Computed values

We ran MACE-MPA-0 (machine-learned potential) on ordered CoGe₀.₅Si₀.₅ (#4) and found that its volume is 11.5 Å³ per atom. We ran DFT (PBEsol) on Nb4Se3 (R-3m) and found that its D(E) averaged from about 0.2 eV below to about 0.2 eV above E_F is 0.799 states/eV per atom. In the lab, YTaO4 (C2/c) at ambient pressure shows a band gap of 5.0 eV (transmittance). When yttrium tantalum oxide (YTaO₄) (#115) (at 3 GPa) is calculated with DFT (PBEsol), the computed direct gap E_g,dir is 2.803 eV. When ordered Ge₀.₁₂₅Si₀.₈₇₅ (#38) (at 1.5 GPa) is calculated with Tersoff (force field), the volume is 20.0 Å³ per atom. We ran HSE06@PBE on a sheet of BiSbSe₃ and found that its electron affinity is 4.88 eV. We ran PBE+D3(BJ) on titanium platinum sulfide (TiPtS₄) (#10) (remark: doubtful: the gap is so narrow that the bands may be inverted) and found that its harmonic mean of the directional hole effective masses is 0.431 m0. When rocksalt CdTe (#225) is calculated with rSCAN, the D(E) averaged from about 0.2 eV below to about 0.2 eV above E_F is 0.346 states/eV per atom and the average v_F is 5.120 10⁵ m/s. When B2AsSb (P3m1) (-2.4% biaxial strain in the (0001) plane, other dimensions held) is calculated with DFT (PBE), the average nearest-neighbour interatomic distance is 2.108 Å, the min. As–1NN distance is 2.072 Å and the largest As–ligand distance in the first coordination shell is 2.114 Å. We ran r2SCAN meta-GGA on H2HfTeO6 (R-3) and found that its volume is 9.0 Å³ per atom. When NbTi₂C₂N (#107) (-3% uniaxial strain along [100]) is calculated with DFT (PBEsol), the D(E) averaged from about 0.2 eV below to about 0.2 eV above E_F is 0.335 states/eV per atom, the strain energy E_s is 14.60 meV/atom and the uniaxial stress (tension positive) is -15.36 GPa. Measurements on In0.25Ga0.75N (alloy, wurtzite, P63mc) find a band gap of 2.71 eV (film, spectroscopic ellipsometry). We ran DFT-LDA on InGa3N4 (Cm) (+1% biaxial strain in the (100) plane) and found that its computed electronic band gap is 0.87 eV. When bismuth thallium aluminum oxide (Bi₂TlAlO₆) (#123) is calculated with DFT (PBE), the computed electronic band gap is 0.00 eV. We ran r2SCAN meta-GGA on Sr₂SO₅ (#12) (remark: doubtful) and found that its harmonic mean of the directional hole effective masses is 2.234 m0. When Sr3Ti2O7 (I4/mmm) is measured, the volume is 12.92 Å³/atom (diffraction). We ran MACE-MPA-0+D3(BJ) (machine-learned potential) on Ruddlesden–Popper Sr3Ti2O7 (I4/mmm) and found that its volume is 13.0 Å³ per atom. We ran GFN1-xTB (tight binding) on 2H-WSSe (#186) (+5.4% shear strain between [0001] and [11-20]) and found that its strain energy E_s is 2.197 meV/atom and its tangential stress is 0.641 GPa. When CuInTe2 (chalcopyrite, I-42d) is measured, the bulk modulus is 36 GPa. We ran DFT (PBEsol) on copper indium telluride (CuInTe₂) (#156) and found that its bulk modulus is 46 GPa. When chromium niobium vanadium oxide (Cr₃Nb₅VO₂₁) (#8) is calculated with PBE+U, the largest atomic spin magnetic moment is 2.780 Bohr magnetons. When ordered Hf₀.₇₅Zr₀.₂₅S₁.₅Se₀.₅ (#6) (+4.5% biaxial strain in the (001) plane) is calculated with optB86b-vdW, the harmonic mean of the directional hole effective masses is 0.639 m0. We ran PBE0@PBE on Ba2LaTaO6 (R-3) and found that its computed electronic band gap is 6.10 eV. We ran PBE+rVV10L on a sheet of Ti2Se3S and found that its ionization potential is 6.13 eV. We ran DFT (PBE) on hafnium platinum silicide (HfPtSi) (#216) (+1% biaxial strain in the (110) plane) and found that its strain energy E_s is 3.102 meV/atom and its half-trace of the in-plane stress tensor (compression negative) is 2.629 GPa. When hafnium niobium nitride (HfNbN₂) (#123) is calculated with DFT (PBEsol), the elastic modulus C33 is 670.9 GPa, the elastic modulus C44 is 112.7 GPa, the Voigt-Reuss-Hill Poisson ratio ν_VRH is 0.277, the longitudinal sound velocity v_l (polycrystalline) is 6.807 km s⁻¹, the shear sound speed (polycrystalline) is 3.780 km s⁻¹ and the Debye temperature from elastic constants is 564.8 K. When NbTiN2 (P4/mmm) is calculated with rev-vdW-DF2, the enthalpy of formation is -1.58 eV/atom. We ran SevenNet-l3i5+D3(BJ) (machine-learned potential) on rutile SnO₂ (+2% uniaxial strain along [001], other dimensions held) and found that its strain energy E_s is 5.485 meV/atom and its uniaxial stress (tension positive) is 6.946 GPa.